## tetragonal TiCuAl2 [P4/mmm]
DFT (r2SCAN) results
electrical resistivity at 300 K: 10.9 μΩ·cm

## Ti4Al5 [I4/mmm], (100) surface
DFT (r2SCAN) results
workfunction: 3.85 eV

## orthorhombic Ba6Sb3O [Cmc21], (2 2 1) facet
r2SCAN+rVV10 results
specific surface energy: 0.44 J/m²

## tetragonal MgFeCrO4 [P4122], temperature: 300
r2SCAN+U results
remark: without scattering by spins
lattice thermal conductivity along the most conductive direction at room temperature (BTE, r2SCAN+U): 35.45 W/mK
κ_l,avg (300 K, isotopically pure, BTE, r²SCAN+U): 34.58 W/mK
a-axis lattice thermal conductivity κ_lat at room temperature (r2SCAN+U, phonon BTE): 33.50 W/mK
b-axis κ_L at room temperature from the phonon BTE with r2SCAN+U: 33.50 W/mK
c-axis lattice thermal conductivity at room temperature from the Boltzmann transport equation with r2SCAN+U: 35.45 W/mK

## orthorhombic Cu2VO5 [Pnnm]
r2SCAN+U results
highest magnetic moment on any atom: 0.67 Bohr magnetons

## orthorhombic SrMg2Pd [Cmcm]
DFT (r2SCAN) results
ΔH_f: -0.45 eV per atom

## Hg3ZrSe2Cl6 [P21/c]
r2SCAN+rVV10 results
compression modulus: 24 GPa

## tetragonal ordered Hg0.8Cd0.2Se [I-4m2], (1 1 8) facet
DFT (r2SCAN) results
specific surface energy: 0.25 J/m²

## Ti2ReRh [Fm-3m]
the bands' velocities (r2SCAN, with PBEsol's spin-orbit correction) results
unscreened plasma frequency (r2SCAN, spin-orbit corrected where applicable): 2.59 eV

## trigonal IrTe2 [P-3m1]
vdW-DF3-opt2 results
volume: 24.4 Å^3/atom
observed: IrTe2 (C2): volume 23.77 Å³/atom (100 K, diffraction)

## cubic BiCu3Ni4O12 [Im-3]
DFT (r2SCAN) results
modulus of rigidity (G): 96 GPa
Young's modulus: 251 GPa

## tetragonal La2Te [I4/mmm]
r2SCAN, for the best-conducting or the mean polarisation results
remark: above a zero of ε1 at 2.90 eV that is too damped to count
lowest plasmon energy (best-conducting or mean polarization): 11.66 eV

## tetragonal CuInSiSe4 [I-4]
Boltzmann equation in r2SCAN+rVV10 results
relative coherence contribution to the lattice thermal conductivity at room temperature (BTE, r2SCAN): 1.36 %
max-to-min anisotropy ratio of the phonon thermal conductivity at room temperature from r²SCAN BTE calculations: 1.41
worst-direction phonon thermal conductivity k_ph at room temperature (Boltzmann transport, r2SCAN): 4.43 W/mK
average relative linewidth ⟨Γ/ω⟩ at room temperature from the r2SCAN phonon Boltzmann equation: 1.71 %
average κ_L at room temperature (BTE, r2SCAN): 5.03 W/mK
average lattice thermal conductivity at room temperature for a grain size of 20 nm (r2SCAN+rVV10): 1.228 W/mK

## hexagonal Nb2RuAl3 [P63/mmc]
DFT (r2SCAN) results
magnetic moment: 0.00 μB/atom

## Nb2S [P4/nmm]
DFT (r2SCAN) results
ΔH_f: -0.77 eV per atom

## Ho3CoO6 [Cmc21]
DFT (r2SCAN) results
remark: 4f moments left out; the magnetic order is undecided
highest magnetic moment on any atom: 2.72 Bohr magnetons
volume magnetization μ_0M: 0.36 T
ferromagnetic stabilization energy relative to the lowest competing magnetic order: 2 meV per magnetic atom

## Zr5Si2Bi [I4/mcm]
DFT (r2SCAN) results
ρ: 7.24 g cm⁻³
energy relative to competing phases: -12 meV per atom
atomization energy per atom: 5.78 eV per atom
N(E_F): 0.76 per eV per atom

## monoclinic RuAs4 [C2/m]
DFT (r2SCAN) results
remark: without scattering by electrons
lattice thermal conductivity along the a axis at room temperature from the Boltzmann transport equation with r2SCAN: 25.10 W/mK
κ_ph(300 K) parallel to b from the Peierls–Boltzmann equation at the r²SCAN level: 29.62 W/mK
c-axis lattice thermal conductivity at room temperature from the Boltzmann transport equation with r2SCAN: 19.24 W/mK
isotopically pure average lattice thermal conductivity at room temperature (r2SCAN, BTE): 25.34 W/mK
maximum directional lattice thermal conductivity at room temperature from the Boltzmann transport equation with r2SCAN: 29.62 W/mK

## rhombohedral Y4Ti3SnO14 [R-3m]
DFT (r2SCAN) results
volume: 12.0 Å^3/atom

## tetragonal HfZn2Ga [P4/mmm]
DFT (r2SCAN) results
modulus of rigidity (G): 77 GPa
Young's modulus: 190 GPa

## hexagonal Tb5MgIn3 [P63/mcm]
DFT (r2SCAN) results
remark: 4f moments left out; the magnetic order is undecided
highest magnetic moment on any atom: 0.16 Bohr magnetons
volume magnetization μ_0M: 0.05 T
magnitude of the spin polarisation of the Fermi-level density of states: 27 %
ferromagnetic stabilization energy relative to the lowest competing magnetic order: 0.0 meV per magnetic atom

## orthorhombic Sr4GaSi3 [Pmm2]
DFT (PBEsol) results
ΔH_f: -0.50 eV per atom

## orthorhombic ScTi3N4 [Cmmm]
DFT (r2SCAN) results
modulus of rigidity (G): 194 GPa
Young's modulus: 471 GPa

## trigonal InGeTe3 [P-31m]
a fit to the RPA's screening (on r2SCAN's bands) results
range-separation parameter of the model dielectric function: 1.16 Å⁻¹